DFT results

At the DFT-HSE06 level, rhombohedral GeSi8C (R3m) (under an applied pressure of 8 GPa) shows a calculated band gap of 0.00 eV.
At the DFT-PBEsol level, Mg4RhCu (I422) (+6.75% shear strain between [110] and [001]) shows a calculated band gap of 0.00 eV.
According to PBE0, trigonal Sr2SCl2 (P-3m1) has a calculated band gap of 5.63 eV.
At the DFT-r2SCAN level, Sc3Bi2Te (C2/m) shows a calculated band gap of 0.00 eV.
According to HSEsol, orthorhombic In2Ga3N2As3 (Imm2) has a calculated band gap of 0.00 eV.
According to r2SCAN+D3(BJ), monoclinic Nb2O5 (niobium pentoxide) (P21/m) has a calculated band gap of 3.10 eV. Measurements on Nb2O5 (U3O8 type) find a band gap of 3.3 eV.
According to MS1, orthorhombic FrAuSe (Cmcm) has a calculated band gap of 1.38 eV.
At the DFT-HSE06 level, cubic SrYAl4 (F-43m) (biaxially strained by +1% in the (110) plane) shows a calculated band gap of 0.00 eV.
According to DFT-HSE06, tetragonal LuTiAl6 (P4/mmm) has a calculated band gap of 0.00 eV.
According to DFT-HSE06, BeZnS2 (P-4m2) (+1.5% biaxial strain in the (001) plane) has a calculated band gap of 4.17 eV.
According to HISS, rhombohedral Mg2BiSbO6 (R-3) has a calculated band gap of 4.88 eV.
According to HSEsol, CaPtGe (Imm2) (at 3 GPa) has a calculated band gap of 0.00 eV.
At the HSE06@PBE level, cubic double perovskite barium zinc tungstate shows a calculated band gap of 4.87 eV.
According to DFT-HSE06, monoclinic AgSO3 (silver dithionate) (P21/m) (remark: doubtful: this method may have relaxed the cell to another structure than the given one) has a calculated band gap of 3.32 eV.
According to optB86b-vdW, chalcopyrite BeSiN2 (I-42d) (at 2.5 GPa) has a calculated band gap of 3.64 eV.
According to GW (G0W0 from r2SCAN), Sc2OSeF2 (R-3m) has a calculated band gap of 3.36 eV.
At the PBEsol+SOC level, fluorite-type AuIn2 (uniaxial strain ε = -1.6% along [111]) shows a calculated band gap of 0.00 eV. When unstrained AuIn2 (Fm-3m) is measured, the band gap is 0 eV (a metal, no gap).
According to r2SCAN+D4, monoclinic In2Ga2SSe3 (Pm) (biaxially strained by -3% in the (001) plane) has a calculated band gap of 1.71 eV.
At the HSE12 level, monoclinic AlBN2 (Cm) shows a calculated band gap of 4.60 eV.
At the PBE0-1/3 level, WZ indium arsenide shows a calculated band gap of 1.46 eV. In the lab, InAs (wurtzite, P63mc) shows a band gap of 0.48 eV (nanostructure, 10 K, polarized photocurrent spectroscopy).
At the DFT (LDA) level, wurtzite SiGe (P63mc) shows a calculated band gap of 0.32 eV. In the lab, Si0.5Ge0.5 (alloy, amorphous) shows an optical gap of 1.43 eV (film, hydrogenated a-Si,Ge:H, about 50 at.% Ge, magnetron sputtered, Tauc plot).
According to DFT-HSE06, CaZr2Pd2 (I4/mmm) has a calculated band gap of 0.00 eV.
At the HISS+SOC level, ilmenite-type calcium metaplumbate shows a calculated band gap of 3.84 eV.
At the DD-RSH-CAM level, orthorhombic InGaAl2P4 (Amm2) shows a calculated band gap of 2.24 eV.